| formula | symmetry | case | method | remark | calculated E$_{gap}$ [eV] | measured |
|---|---|---|---|---|---|---|
| AlInGa4As6 | Cm | +1.2% biaxial strain in the (001) plane | DFT (PBEsol) | - | 0.30 | - |
| RuCo3GeSi3 | R3 | -0.75% biaxial strain in the (0001) plane | DFT (PBEsol) | - | 0.00 | - |
| spinel MgGa2O4 | Fd-3m | - | DFT (PBEsol) | - | 3.09 | - |
| tetragonal Pb$_{2}$ZrNbO$_{6}$ | P4/mmm | (001)-plane biaxial strain: +2% | LAK | - | 0.00 | - |
| trigonal Hf$_{2}$GeO$_{6}$ | P$\bar{3}$m1 | - | hybrid DFT (HSE06) | - | 3.60 | - |
| ordered InSe$_{0.125}$S$_{0.125}$Te$_{0.75}$ | Cmm2 | +3% [010] uniaxial strain, lateral dimensions fixed | DFT (LDA) | doubtful: the gap is so narrow that the bands may be crossed or inverted | 0.08 | - |
| trigonal AlGaN$_{2}$ | P3m1 | (11$\bar{2}$0)-plane biaxial strain: -1% | DFT (r2SCAN) | - | 3.47 | - |
| orthorhombic TaTiRu$_{2}$Rh$_{2}$Co$_{2}$ | Pmmm | (001)-plane biaxial strain: -2.4% | DFT (PBEsol) | - | 0.00 | - |
| orthorhombic CdZnSn$_{4}$O$_{10}$ | Amm2 | - | DFT (PBEsol) | - | 0.66 | - |
| trigonal V$_{3}$S$_{4}$Se$_{2}$ | P$\bar{3}$m1 | constrained to the Sn$_{3}$S$_{4}$Se$_{2}$ lattice | hybrid DFT (HSE06) | - | 0.00 | - |
| rock-salt indium(III) nitride | Fm$\bar{3}$m | - | r2SCAN+rVV10 | - | 0.48 | InN (P63mc): band gap 0.7 eV (approximate) |
| InSc3N4 | P-6m2 | - | HSE06+D3(BJ)-ATM | - | 2.19 | - |
| triclinic MoRe$_{2}$Se$_{4}$ | P1 | - | HSE06@PBE | - | 1.67 | - |
| MgZn3O4 | Pmm2 | - | HSE06@PBE | - | 2.90 | Mg0.25Zn0.75O (alloy, wurtzite, P63mc): band gap 3.8 eV (film, 300 K, optical absorption) |
| rhombohedral PtNiSe$_{2}$ | R3m | - | r2SCAN+rVV10 | - | 0.00 | - |
| SbTaC$_{2}$ | - | nanosheet | HSEsol | - | 1.64 | - |